Calculated properties

TaNbW2Co8 (space group P3m1); PET-OMat-S (machine-learned potential); average volume per atom 12 Å3/atom
CaMg5InGa (space group C2/c); DFT (r2SCAN); N(E) within ~0.4 eV of E_F 0.322 states/eV per atom
LiVTe2 (space group P6_3/mmc); DFT (PBEsol); average volume per atom 21 Å3/atom
CdHg3S3Te (space group R3m); PET-OMat-S (machine-learned potential); average volume per atom 29 Å3/atom
Gd2WO6 (space group I-42m); DFT (r2SCAN); directionally averaged hole effective mass (harmonic mean) 2.206 m0; largest atomic spin magnetic moment 6.754 μB
CdBe3S3Se (space group Pmm2); PET-OMat-S (machine-learned potential); average volume per atom 18 Å3/atom
Al2STe2 (space group C2/m); r2SCAN+D3(BJ); average electron effective mass 0.34 m0
Li9Mg2ZnO3 (space group P-3m1); MACE-MPA-0 (machine-learned potential) (remark: without LO-TO splitting); highest phonon wavenumber at q = 0 (without LO–TO splitting) 487 cm-1
MgTiHgGa (space group Pmmm); rMS-RPBEl; N(E) within ~0.2 eV of E_F 0.481 states/eV per atom; average electron speed at the Fermi level 4.345 10⁵ m/s
VF5 (space group P4/n); HSE06+D3; average volume per atom 15 Å3/atom [expt.: VF5 (Pnma): volume 14.16 Å³/atom (diffraction)]
NiAu2InBi (space group P3m1); DFT (LDA) (remark: doubtful: it includes the strain energy of another functional's geometry); enthalpy of formation 0.2 eV/atom
Co3Pd2 (space group P-3m1); DFT (PBEsol); enthalpy of formation 0.1 eV/atom
InMgTiCl6 (space group P312); SevenNet-l3i5 (machine-learned potential); bulk modulus B_0 17 GPa
Mg3Al2S5Se (space group R3); DFT (r2SCAN); average volume per atom 23 Å3/atom
Ti2WGe2 (space group P4/mbm); DFT (r2SCAN); average volume per atom 15 Å3/atom
WAs (space group I4_1md); DFT (r2SCAN); average volume per atom 16 Å3/atom
wurtzite MnS, at 3 GPa; DFT (PBEsol) (remark: not the ground state); orbital part of the moment on the most strongly magnetic element 0.010 μB
Mg5SnS4Te2 (space group P3m1); hybrid DFT (HSE06); enthalpy of formation -1.1 eV/atom
EuHf3Mn4Ge4 (space group Pm); PBE+U; enthalpy of formation -0.4 eV/atom
Ga2Sc3N5 (space group C2/m), +2% biaxial strain parallel to (010); hybrid DFT (HSE06); calculated bandgap 2.2 eV
Ti2NiPt (space group Pmm2), at 2 GPa; SOGGA11; average volume per atom 15 Å3/atom
Ba2OsCoO6 (space group Fm-3m); MACE-MPA-0 (machine-learned potential) (remark: not the ground state); lowest optical-branch frequency at the BZ center (negative for an imaginary mode) 96.59 cm-1
SiH2Br2 (space group C2/c); G0W0+BSE; E_b^exc of the direct-exciton ground state 1.589 eV; spectral position of the lowest-energy bright exciton 6.331 eV; n(589 nm) with excitonic effects 1.775
CrTaNbN3 (space group P3m1); DFT (PBEsol); total magnetic moment per atom 0.3 μB/atom